{"formula": "AgCuSn", "sg": "Cc", "xc": "PBEsol", "volume [Å³ per atom]": 17}
{"formula": "MgZrRu4", "sg": "F-43m", "xc": "r2SCAN", "volume [Å³ per atom]": 16}
{"formula": "Ru4NiAl5", "sg": "P4/mmm", "xc": "PBEsol", "volume [Å³ per atom]": 13}
{"formula": "Rh3Cu6In2Sn", "sg": "C2/m", "xc": "MACE-MPA-0 (machine-learned potential)", "volume [Å³ per atom]": 15}
{"formula": "RuMnTe4", "sg": "P2/m", "xc": "r2SCAN+rVV10", "volume [Å³ per atom]": 25}
{"formula": "WTi3C4", "sg": "I4/mmm", "xc": "PET-MAD-S 1.6 (machine-learned potential)", "volume [Å³ per atom]": 10}
{"formula": "In4AsPBi2", "sg": "I-4", "xc": "PBEsol", "volume [Å³ per atom]": 32}
{"formula": "BeCdSe2", "sg": "C2", "xc": "PET-MAD-S 1.6 (machine-learned potential)", "volume [Å³ per atom]": 22}
{"formula": "RbMgAuSe2", "sg": "P2/c", "xc": "PBEsol", "remark": "doubtful: it relaxed to a cell whose proportions differ from the given one's by over 8%", "volume [Å³ per atom]": 27}
{"formula": "HfNi4Al3", "sg": "P4/mmm", "xc": "PBEsol", "volume [Å³ per atom]": 13}
{"formula": "ordered Al0.2Sc0.6Ga0.2N", "sg": "R3m", "xc": "PET-OMat-S (machine-learned potential)", "volume [Å³ per atom]": 11}
{"formula": "KNa2BP2", "sg": "I4/mmm", "xc": "PBEsol", "volume [Å³ per atom]": 25}
{"formula": "CaFe2O4-type SrIn2O4", "case": "[001] axis strained uniaxially by +1.2%", "xc": "PET-MAD-S 1.6+D3(BJ) (machine-learned potential)", "volume [Å³ per atom]": 13, "lab value": "unstrained SrIn2O4 (Pnma): volume 13.10 Å³/atom (diffraction)"}
{"formula": "ordered Mg0.5Zn0.5Se", "sg": "R3m", "xc": "r2SCAN", "volume [Å³ per atom]": 24}
{"formula": "WTiGeSi3", "sg": "P4/mmm", "xc": "MS-B86bl", "volume [Å³ per atom]": 14}
{"formula": "Ti3Ir2NiZnAl2", "sg": "Amm2", "xc": "PBEsol", "volume [Å³ per atom]": 14}